Q: What does DFT-PBE give for RhNiAl2 in P4/mmm (-1.2% uniaxial strain along [001])?
A: The average Poisson strain is 0.492 %.

Q: What does DFT-PBEsol give for In2AuNi in #10 (+1.5% biaxial strain in the (100) plane)?
A: The a is 5.488 Å, the lattice parameter b is 4.546 Å, the lattice constant c is 9.442 Å, the crystal density is 10.26 g/cm³, the average nearest-neighbor distance is 2.674 Å and the minimum first-shell coordination distance d_min of In is 2.640 Å.

Task: estimate the optB88-vdW result for SnVSe2S2 in #156 (-3% uniaxial strain along [1-100]).
Answer: magnetization M 0.18 μB/atom

Task: estimate the vdW-DF-cx result for V2MnNi in P4/mmm.
Answer: mean atomic volume 11.7 A^3/atom

Task: estimate the DFT-PBE result for SrNi2AuIn3 in Pmmn.
Answer: formation energy -0.27 eV atom⁻¹

Q: What does SevenNet-0 (machine-learned potential) give for Mg5S4Se in #139?
A: The mean atomic volume is 18.5 A^3/atom.

Task: estimate the DFT-PBEsol result for Al2AsSb in #8 (+0.8% biaxial strain in the (100) plane).
Answer: mean atomic volume 26.3 A^3/atom

Task: estimate the CHGNet 0.3.0 (machine-learned potential) result for Au2Mn in #139 (at 5 GPa) (remark: without LO-TO splitting).
Answer: highest-frequency Γ mode without LO–TO splitting 151 cm^-1

Task: estimate the PET-OMat-S (machine-learned potential) result for Ga2In2P3Sb in #8.
Answer: B0 56 GPa

Q: What does SCAN give for WTiO5 in #6 (at 5 GPa)?
A: The calculated minimum direct energy gap is 1.787 eV.

Q: What does DFT-PBE give for NbZrBa2O6 in #123 (-1.5% uniaxial strain along [001])?
A: The calculated band-gap energy is 0.00 eV.

Task: estimate the DFT-PBEsol result for Cr4Nb4CN3 in #38 (+2.25% shear strain between [100] and [010]).
Answer: average nearest-neighbor distance 2.039 Å, minimum first-shell coordination distance d_min of Nb 2.114 Å and longest Nb–neighbour distance in the first coordination sphere 2.281 Å

Q: What does DFT-PBE give for a sheet of Ta2Te3Se (remark: doubtful)?
A: The work function is 4.51 eV.

Q: What does DFT-PBEsol give for ZrHfO4 in #88?
A: The calculated band-gap energy is 4.25 eV.

Task: estimate the PBE0 result for Al2AsP in #160 (+0.5% biaxial strain in the (11-20) plane).
Answer: calculated minimum direct energy gap 3.626 eV

Q: What does DFT-PBEsol give for SnZrPb2O6 in #99?
A: The CBM effective mass is 0.34 m0.

Task: estimate the TPSS result for LiFeP in P4/nmm (+4.5% uniaxial strain along [110], other dimensions held).
Answer: average DOS within approximately ±0.2 eV of the Fermi level 0.491 states/eV per atom

Q: What does DFT-r2SCAN give for CuBiTe2 in R-3m?
A: The average DOS within approximately ±0.2 eV of the Fermi level is 0.271 states/eV per atom and the ⟨vF⟩ is 5.887 10⁵ m/s.

Q: What does DFT-PBEsol give for Pd2GeSi in #99 (+1.5% shear strain between [110] and [001])?
A: The average DOS within approximately ±0.2 eV of the Fermi level is 0.244 states/eV per atom, the ⟨vF⟩ is 7.361 10⁵ m/s, the energy relative to the unstrained structure is 0.788 meV/atom and the stress in shear is 1.124 GPa.

Q: What does DFT-PBE give for TiHfO4 in #14 (+2.25% shear strain between [001] and [010])?
A: The orientationally averaged effective hole mass (harmonic average) is 2.866 m0, the energy relative to the unstrained structure is 3.153 meV/atom and the stress in shear is 3.858 GPa.

Q: What does DFT-PBE give for Ga2SbAs in #25 (+2% biaxial strain in the (001) plane, other dimensions held)?
A: The average nearest-neighbor distance is 2.582 Å, the minimum first-shell coordination distance d_min of Ga is 2.529 Å and the longest Ga–neighbour distance in the first coordination sphere is 2.734 Å.

Q: What does DFT-r2SCAN give for TaC in #187 (on the lattice of MoC)?
A: The average DOS within approximately ±0.2 eV of the Fermi level is 0.664 states/eV per atom and the ⟨vF⟩ is 4.406 10⁵ m/s.

Q: What does DFT-PBE give for NiCo2Fe3 in #123 (+0.5% biaxial strain in the (100) plane)?
A: The lattice constant c is 8.403 Å, the crystal density is 8.204 g/cm³, the average nearest-neighbor distance is 2.466 Å, the minimum first-shell coordination distance d_min of Ni is 2.472 Å, the longest Ni–neighbour distance in the first coordination sphere is 2.898 Å and the perpendicular strain ε⊥ along the (100) normal is -0.805 %.

Q: What does DFT (LDA) give for Bi2MnCa in #129 (+3.6% biaxial strain in the (100) plane, other dimensions held)?
A: The magnetization M is 0.00 μB/atom.

Q: What does Stillinger-Weber (force field) give for Zn2Hg2S3Se in #156?
A: The C44 is 27.07 GPa, the Poisson's ratio (Voigt–Reuss–Hill average) is 0.329, the polycrystalline longitudinal elastic wave velocity vl is 4.258 km s⁻¹, the vt (polycrystal) is 2.151 km s⁻¹ and the θD^el is 251.5 K.

Task: estimate the optB88-vdW result for Sc3InO6 in #146 (remark: doubtful: it includes the strain energy of another functional's geometry).
Answer: formation energy -3.36 eV atom⁻¹

Task: estimate the DFT-r2SCAN result for ZnMgNI in #160.
Answer: a 3.497 Å, lattice constant c 19.37 Å, crystal density 5.600 g/cm³ and average nearest-neighbor distance 2.391 Å

Q: What does DFT (LDA) give for CuAlS2 in Amm2?
A: The formation energy is -0.63 eV atom⁻¹.

Task: estimate the DFT-PBE result for Nb4CN3 in #12 (P-3m1 order).
Answer: crystal density 8.155 g/cm³ and average nearest-neighbor distance 2.201 Å

Q: What does PBE+D3 give for h-GaTe?
A: The calculated minimum direct energy gap is 0.453 eV.
In experiments on GaTe (P63/mmc), the smallest direct gap is 1.45 eV (film, optical transmission).

Q: What does PW91 give for Sn2Ge5Si5 in P1 (+0.75% shear strain between [010] and [001])?
A: The energy relative to the unstrained structure is 0.167 meV/atom and the stress in shear is 0.265 GPa.

Q: What does optB88-vdW give for Ti2ZrPb3O9 in #6?
A: The calculated minimum direct energy gap is 2.243 eV.